Computed values

According to LDA (VWN), TiV2S4Se2 [#164] has a density of states N(E) averaged over approximately EF ± 0.2 eV of 0.527 states/eV per atom, a spin polarization around the Fermi energy of 6.88 % and a largest atomic spin magnetic moment of 0.626 Bohr magnetons.

At the PBEsol level, AuCuAl2Te4 [#121] shows a conduction-band effective mass of 0.06 m0.

At the SevenNet-0 (machine-learned potential) level, Cu4Ag4Ge [I4/mmm] shows a Debye temperature (elastic) of 198.1 K.

At the LDA level, CsCl-type InLa shows a density of states N(E) averaged over approximately EF ± 0.2 eV of 0.635 states/eV per atom and a mean magnitude of the group velocity on the Fermi surface of 3.153 10⁵ m/s.

According to PBEsol, chalcopyrite AgGaS2 [#122] (+1.5% uniaxial deformation along [001]) has an average volume per atom of 21.0 Å³ per atom. As measured, unstrained AgGaS2 (I-42d) has a volume of 21.30 Å³/atom (diffraction).

At the SCAN level, Nb3Ru [#225] (external pressure of 15 GPa) shows a density of states N(E) averaged over approximately EF ± 0.2 eV of 0.510 states/eV per atom and a mean magnitude of the group velocity on the Fermi surface of 5.944 10⁵ m/s.

According to PBEsol, Hg8S3Se5 [R3m] (remark: metallic, and in good metals electrons carry most of the heat; the lattice part leaves out scattering by electrons, so may be too high) has a lowest optical-branch frequency at the BZ center (negative for an imaginary mode) of 12.78 1/cm, an average lattice thermal conductivity at 300 K of 0.894 W/m·K, an in-plane (⊥ c) lattice thermal conductivity at 300 K of 0.834 W/m·K, a lattice thermal conductivity parallel to c (300 K) of 1.016 W/m·K and a direction-averaged lattice contribution to the thermal conductivity at 300 K with every element isotopically pure of 0.897 W/m·K.

At the TM level, YRhTe [#216] (-2.4% isotropic strain within the (111) plane) shows a calculated Eg of 0.53 eV.

According to r2SCAN, CdSnO3 [#11] (-0.75% uniaxial deformation along [010]) has a static dielectric constant ε0 of 9.3.

At the vdW-DF-cx level, RbBrF2 [#166] shows a hole effective mass (harmonic mean over directions) of 2.696 m0, a C11 of 31.35 GPa, a C12 of 19.38 GPa, a C13 of 22.17 GPa and a C33 of 35.97 GPa.

At the r2SCAN level, Al4P3Sb [#160] (+2.4% uniaxial deformation along [0001]) (remark: without LO-TO splitting) shows a highest-frequency Γ mode without LO–TO splitting of 444 1/cm.

According to BEEF-vdW, L12 TiRh3 (-3% uniaxial deformation along [111]) has a lowest optical-branch frequency at the BZ center (negative for an imaginary mode) of 155.2 1/cm.